DFT results

BaGa2Ge2 (P-3m1) was studied in r2SCAN, where its magnetization M equals 0.0 μ_B/atom.
Within PBE, TiTaAl6 (P4/mmm) is found to have a mean atomic volume of 16 Å³/atom.
Within r2SCAN, ScCrF6 (Fm-3m) is found to have a B0 of 110 GPa.
Ba2NiOsO6 (Fm-3m) was studied in r2SCAN, where its maximum local moment m_max equals 1.71 Bohr magnetons, its magnetic polarization J equals 0.36 T, its absolute value of the spin polarization at EF equals 100 % and its energy of the lowest non-ferromagnetic order relative to the ferromagnetic state equals 22 meV per magnetic atom. In the lab, it shows an ordered moment of 2.13 μB (for Ni, 5 K, neutron powder diffraction in 45 kOe). In the lab, Ba2NiOsO6 (P-3m1) shows a saturation moment per atom of 0.071 μB (powder, 5 K, SQUID isothermal magnetization).
Ac2NiMnO6 (I4/m) (transition: Curie) was studied in r2SCAN+U fit to orders, Monte Carlo, where its TC (energy-mapping method) equals 321 K.
Within r2SCAN, LaRh2B2 (Fddd) is found to have a crystallographic density Dx of 8.06 g/cm3, a formation energy with respect to competing phases of -13 meV atom⁻¹, an energy of cohesion of 6.20 eV atom⁻¹ and a density of states at the Fermi level of 0.38 per eV per atom.
Within r2SCAN, SrRhF7 (P2_1) is found to have a mean atomic volume of 15 Å³/atom.
ScCu2C2 (P-3m1) was studied in r2SCAN, where its magnetization M equals 0.0 μ_B/atom.
Within HSE06, K2PdRuO6 (Imma) is found to have an Eg (HSE06) of 0.38 eV.
Within r2SCAN+rVV10, Tl2SrSnTe4 (I-42m) is found to have a crystallographic density Dx of 6.85 g/cm3 and an energy of cohesion of 3.23 eV atom⁻¹.
Within a study of an altermagnet's splitting in HSE06 (with r2SCAN+U+rVV10's k-mesh correction), Co2CrBr6 (Pnnm) (remark: from a coarse k-mesh) is found to have an average altermagnetic spin splitting (HSE06) of 0.130 eV.
Within r2SCAN+rVV10, RbAu3Te2 (P-3m1) is found to have a B0 of 18 GPa.
Within r2SCAN+U+rVV10, KMnO2 (Cm) is found to have a mean atomic volume of 13 Å³/atom.
Cs2NiSe4 (C2/m) was studied in r2SCAN+rVV10, where its magnetization M equals 0.0 μ_B/atom.
BaHgSnS4 (Ama2) was studied in r2SCAN, where its heat of formation equals -1.0 eV atom⁻¹.
InNbO4 (P2/c) was studied in r2SCANh, where its theoretical min. direct gap equals 4.79 eV, its crystallographic density Dx equals 6.28 g/cm3 and its formation energy with respect to competing phases equals -59 meV atom⁻¹.
ordered Hg2Br0.75Cl0.25 (Cm) was studied in HSE06, where its theoretical electronic band gap equals 1.6 eV.
KSrNbTcO6 (P4mm) was studied in r2SCAN, where its heat of formation equals -2.6 eV atom⁻¹.
Within r2SCAN, RbCuF4 (P4/mbm) is found to have a F-p weight at the VB edge of 68 %.
Tl4SnTe3 (R-3m) was studied in r2SCAN+rVV10, where its heat of formation equals -0.3 eV atom⁻¹.
K2AgCuF6 (P2_1/c) was studied in r2SCAN+rVV10, where its heat of formation equals -2.3 eV atom⁻¹.
Cs3V7O16 (P1) was studied in r2SCAN+U, where its maximum local moment m_max equals 0.79 Bohr magnetons, its magnetic polarization J equals 0.06 T and its energy of the lowest non-ferromagnetic order relative to the ferromagnetic state equals -5 meV per magnetic atom.
Within r2SCAN+rVV10, KTl5S3 (P31m) is found to have a mean atomic volume of 30 Å³/atom.
RbOH·H2O (P2_1) was studied in HSE06+D3, where its magnetization M equals 0.0 μ_B/atom.